| Crystal | Symmetry | Functional | Remark | Result | lab value |
|---|---|---|---|---|---|
| L21 Ni2ZrAl | - | PBEsol | - | local spin moment on Ni 0.00 μB | - |
| cubic spinel cadmium chromite | - | PBE+D3 | - | atomic volume 11.4 A^3/atom | volume 11.34 Å³/atom (diffraction) |
| zinc-blende AlAs | F-43m | revPBE+D3 | - | zone-center TO phonon frequency 367 cm⁻¹ | zone-centre TO phonon 362 cm⁻¹ (zincblende, 298 K) |
| beta-silver(I) telluride | - | HSE06+D3 | - | calculated bandgap energy 0.00 eV | band gap 0.06 eV |
| YCu | Pm-3m | r2SCAN | - | length of lattice vector a 3.464 angstrom | a = 3.477 Å (CsCl type) |
| distorted inverse spinel lithium copper vanadate | - | BLYP | it relaxed far from the starting structure; of the electrons alone, at long wavelengths | index of refraction 2.35; birefringence 0.584 | - |
| K2Sn2S5 | C2/c | r²SCANh | - | E_form -0.92 eV per atom | - |
| chromium aluminum carbide MAX phase | - | r²SCAN+D3 | - | local spin moment on Cr 1.27 μB; local spin moment on C 0.09 μB | - |
| szomolnokite (FeSO4·H2O) | C2/c | HSE06+D3 | D3 may have made this false | isotropic shear modulus 26.6 GPa; polycrystalline Young's modulus E 68.6 GPa; ν (polycrystalline) 0.290; elastic constant C11 132 GPa; elastic constant C12 61.3 GPa; elastic constant C13 35.2 GPa | - |
| TmAu3 | Pmmn | r²SCAN0 | - | E_form -0.77 eV per atom | - |
| spinel-type zinc potassium cyanide | - | r²SCAN0 | - | length of lattice vector a 12.510 angstrom | a = 12.54 Å (spinel) |
| Y-123 (Ba2YCu3O7) | Pmmm | rev-vdW-DF2 | the same as without the splitting, since it is a metal in rev-vdW-DF2 | highest zone-center phonon frequency with LO-TO splitting 574 cm⁻¹ | - |
| Ba2YInTe5 | Cmc2_1 | LAK | - | length of lattice vector a 4.634 angstrom; b lattice parameter 20.903 angstrom; cell parameter along the c axis 14.591 angstrom | a = 4.514, b = 20.087, c = 14.093 Å (153 K, diffraction, on the paper's own axes) |
| inverse spinel magnesium indium sulfide | Imma | PBE+D3 | in the model cell's axes, which needn't be the real crystal's | elastic constant C11 122 GPa; elastic constant C12 37.0 GPa; elastic constant C13 62.5 GPa; elastic constant C33 90.4 GPa; elastic constant C44 38.3 GPa; elastic constant C66 13.9 GPa | - |
| magnesite (MgCO3) | R-3c | optB88-vdW | - | E_form -2.24 eV per atom | formation enthalpy -1095.8 kJ/mol (298 K) |
| gold monoselenide (AuSe) | C2/m | OFR2 | - | length of lattice vector a 8.376 angstrom; b lattice parameter 3.691 angstrom; cell parameter along the c axis 6.346 angstrom; beta 106.33 deg | a = 8.355, b = 3.663, c = 6.262 Å (X-ray diffraction, on the paper's own axes) |
| rutile nickel difluoride | - | PBE | in its own antiferromagnetic order | net magnetization 0.00 μB per atom | - |
| LiBa4Ga5Se12 | P-42_1c | revPBE | - | calculated bandgap energy 1.76 eV | - |
| 1T-vanadium dichloride | - | B3LYP | it relaxed far from the starting structure | calculated smallest direct band-gap energy Eg,dir 4.49 eV | - |
| hexagonal lanthanum(III) oxide | - | HSE06+D3 | - | isotropic shear modulus 49.7 GPa; polycrystalline Young's modulus E 132 GPa; ν (polycrystalline) 0.331; elastic constant C11 232 GPa; elastic constant C12 137 GPa; elastic constant C13 91.5 GPa | - |
| SrIn2O4 | Pnma | PBE0 | - | atomic volume 13.2 A^3/atom | volume 13.10 Å³/atom (diffraction) |
| ZrSiO4 | I41/amd | HSE06+D3 | - | high-frequency relative permittivity 3.68 | electronic permittivity 3.84 (zircon, at optical frequencies, approximate) |
| monoclinic GeP | C2/m | r²SCAN+rVV10 | - | atomic volume 21.4 A^3/atom | volume 20.75 Å³/atom (90 K, diffraction) |
| B2 cesium iodide | - | revPBE+D3 | - | highest zone-center phonon frequency with LO-TO splitting 84.9 cm⁻¹; wavenumber of the LO mode at the zone centre 84.9 cm⁻¹ | zone-centre LO phonon 88 cm⁻¹ (CsCl type) |